Computed values

Task: estimate the HSE06 result for Sr3Al2S6 (I4/mmm, #139).
Answer: theoretical min. direct gap 1.768 eV and hole effective mass mh* harmonically averaged over directions 0.494 m_0

Q: What does HSE06 give for SnPb3S3Se (R3m)?
A: The theoretical min. direct gap is 0.543 eV.

Task: estimate the SG4 result for cubic CsYbCl3 (remark: 4f levels left out).
Answer: theoretical min. direct gap 5.648 eV

Task: estimate the HSE06 result for Al5P4Sb (I-4) (-1.5% biaxial strain in the (001) plane).
Answer: theoretical min. direct gap 2.207 eV

Q: What does MN15 give for ordered Mg0.25Zn0.75O (P-43m, #215) (uniaxial [001] strain of -3%)?
A: The theoretical min. direct gap is 4.738 eV.
In experiments on Mg0.25Zn0.75O (alloy, P63mc), the band gap is 3.83 eV (film, optical absorption).

Q: What does HSE06 give for MgPb2SSe2 (Cmc21) (on the lattice of MgHg2SSe2)?
A: The theoretical min. direct gap is 0.996 eV.

Task: estimate the PBE0-1/3 result for In4GaP2Sb3 (R3m, #160).
Answer: theoretical min. direct gap 1.048 eV

Task: estimate the BLYP+D3 result for InGa5P6 (P3m1, #156).
Answer: theoretical min. direct gap 0.928 eV

Q: What does WC give for Rb2LuGaBr6 (R-3, #148)?
A: The theoretical min. direct gap is 3.143 eV.

Q: What does GW (G0W0@PBEsol) give for MgCN2 (P6_3/mmc, #194)?
A: The theoretical min. direct gap is 6.244 eV.

Task: estimate the DD-r2SCANH result for BaSWO6 (P3, #143).
Answer: theoretical min. direct gap 6.125 eV

Task: estimate the DD-RSH-CAM result for Sc2S3 (R-3) (at 0.5 GPa).
Answer: theoretical min. direct gap 3.253 eV
Measurements on Sc2S3 (Fddd) at ambient pressure find a band gap of 2.8 eV.

Q: What does GW (G0W0@r2SCAN) give for Cu2HgSiSe2Te2 (C2, #5)?
A: The theoretical min. direct gap is 0.414 eV.

Task: estimate the HISS result for CaInSiH (P3m1) (on the lattice of CaInGeH).
Answer: theoretical min. direct gap 1.895 eV

Q: What does r2SCAN-L give for ScAgSSe (R3m)?
A: The theoretical min. direct gap is 1.872 eV.

Q: What does DD-RSH-CAM give for Hf3SnO8 (I-42m, #121) (+3.6% biaxial strain in (001), no Poisson relaxation)?
A: The theoretical min. direct gap is 6.030 eV.

Task: estimate the HSE06 result for Ca4N2ClI (R-3m, #166).
Answer: theoretical min. direct gap 3.530 eV

Q: What does r2SCAN give for ordered Cs0.4Li0.6I (C2/m, #12) (at 6 gigapascals)?
A: The theoretical min. direct gap is 4.408 eV.

Q: What does HSE06 give for ordered Ge0.5Sn0.5O2 (Cc, #9)?
A: The theoretical min. direct gap is 4.533 eV.

Q: What does PBE0 give for SrNiF6 (R-3m, #166) (biaxial ε∥ = -3%, (11-20) plane)?
A: The theoretical min. direct gap is 4.538 eV.

Q: What does r2SCAN give for MgGeAs2 (I-42d, #122) (at 3 gigapascals)?
A: The theoretical min. direct gap is 1.497 eV.

Q: What does GW (G0W0@HSE06) give for Sr2Ca2Bi2S (I4/mmm, #139)?
A: The theoretical min. direct gap is 1.415 eV.

Task: estimate the PBEsol result for ZnGa2SiAs4 (I-42m, #121) (biaxial ε∥ = +1%, (100) plane).
Answer: theoretical min. direct gap 0.665 eV

Q: What does RS-DDH+SOC give for CdZn5O6 (C222, #21)?
A: The theoretical min. direct gap is 2.308 eV.

Q: What does HSE06+D3 give for S (Cmcm)?
A: The theoretical min. direct gap is 2.057 eV.

Q: What does r2SCAN give for InAl3Sb2As2 (Cm, #8)?
A: The theoretical min. direct gap is 0.402 eV.

Task: estimate the r2SCAN result for PbCdSn2Te4 (C2/m, #12) (remark: doubtful: the gap is so narrow that the bands may be crossed or inverted).
Answer: theoretical min. direct gap 0.883 eV

Task: estimate the PBEsol result for RbBeAs (P-6m2, #187).
Answer: theoretical min. direct gap 0.832 eV

Task: estimate the HISS result for SrSc2O4 (Ama2, #40) (biaxial ε∥ = +0.5%, (010) plane).
Answer: theoretical min. direct gap 5.823 eV

Task: estimate the LDA result for rhombohedral MoS2 (at 2 gigapascals).
Answer: theoretical min. direct gap 1.888 eV

Task: estimate the HSE06 result for zinc-blende AlP (biaxial ε∥ = +1%, (110) plane).
Answer: theoretical min. direct gap 4.033 eV
Experimentally, unstrained AlP (F-43m) has a smallest direct gap of 3.56 eV (300 K).

Task: estimate the HSE06 result for LiNa2SbSeS3 (Cm, #8).
Answer: theoretical min. direct gap 2.731 eV